Formula & Space group & System & Theory & Remark & Result & experiment \\
\hline
MoTaTe4 & P-3m1 & - & MACE-MPA-0 (machine-learned potential) & doubtful: it includes the strain energy of another functional's geometry & formation energy -0.3 eV per atom & - \\
PbSnSSe & Amm2 & -3% uniaxial strain parallel to [100] & r2SCAN+rVV10 & - & electron effective mass 0.21 electron masses & - \\
wurtzite CdS & P63mc & - & WC & without LO-TO splitting & highest zone-center phonon 310 cm⁻¹ & CdS (F-43m): highest zone-centre phonon 246 cm⁻¹ (film, 4.1 nm, 100 K, in situ resonant Raman) \\
Y2FeAlO6 & Fm-3m & on the lattice of La2FeAlO6 & TPSS & - & magnetic moment 0.5 μB per atom & - \\